Computed values

Formula	Space group	Case	Theory	Remark	Result	measured
La$_3$ScO$_6$	Cm	-	DFT (PBE)	-	⟨d$_{NN}$⟩ (Sc site, 7-fold coordination) 2.548 Å	-
hexagonal rhenium diboride	P6$_3$/mmc	under uniaxial strain of -2% in the [1-100] direction	DFT (PBEsol)	-	volume 8.9 A^3/atom	unstrained ReB2 (P63/mmc): volume = 9.08 Å³/atom (diffraction)
W$_3$MoSi$_8$	Immm	-	DFT (PBEsol)	-	E$_f$ -0.49 eV/atom	-
LaLuTa$_2$O$_8$	C2	-2.4% biaxial strain parallel to (100)	MACE-MPA-0 (machine-learned potential)	-	strain energy 12.57 meV atom⁻¹; average in-plane stress (tensile positive) -6.827 GPa	-
Pb$_2$LaNbO$_6$	Fm-3m	-	SevenNet-l3i5 (machine-learned potential)	-	frequency of the lowest Γ-point optical mode (negative values denote imaginary frequencies) -206.9 cm^-1	-
NaCl-type copper(I) iodide	-	-	PBE+D2	-	mean Fermi speed 4.002 10⁵ m/s; relative total energy (P-3m1 phase taken as zero) 175.4 meV atom⁻¹	-
Sc$_2$Ni$_2$SnS	R3m	-	DFT (PBEsol)	-	cell length a 4.161 Å; unit-cell parameter c 20.20 Å; mass per unit volume 5.890 g/cc; mean nearest-neighbor separation 2.441 Å; minimum distance from S to its nearest neighbors 2.332 Å; distance from sulfur to the furthest atom in its first coordination sphere 2.969 Å	-
AlTiCN	P4/mmm	-	PET-OMat-S (machine-learned potential)	-	frequency of the lowest Γ-point optical mode (negative values denote imaginary frequencies) 178.3 cm^-1	-
CrMnP$_2$O$_8$	P2$_1$/m	-	DFT (r2SCAN)	-	total magnetic moment per atom 0.58 μB per atom	-
ScInGaN$_3$	P3m1	under uniaxial strain of +0.75% in the [1-100] direction	DFT (PBE)	-	volume 14.2 A^3/atom	-
W$_3$MoS$_7$Se	P3m1	-	PBE+D3(BJ)	without LO-TO splitting	highest phonon wavenumber at q = 0 (without LO–TO splitting) 464 cm^-1	-
Pb$_2$MgS$_3$	P-3m1	-	DFT (PBE)	-	volume 23.9 A^3/atom	-
TmEuNi$_8$B$_2$	P6/mmm	-	PBE+U	-	E$_f$ -0.35 eV/atom	-
In$_2$SeS	Pm	-	HSE06@PBE	-	calculated bandgap 1.18 eV	-
In$_7$P$_6$As	Cm	-	GFN1-xTB (tight binding)	-	compression modulus 66 GPa	-
WReO$_6$	P4/mmm	external pressure of 3 GPa	DFT (PBE)	-	volume 13.4 A^3/atom	-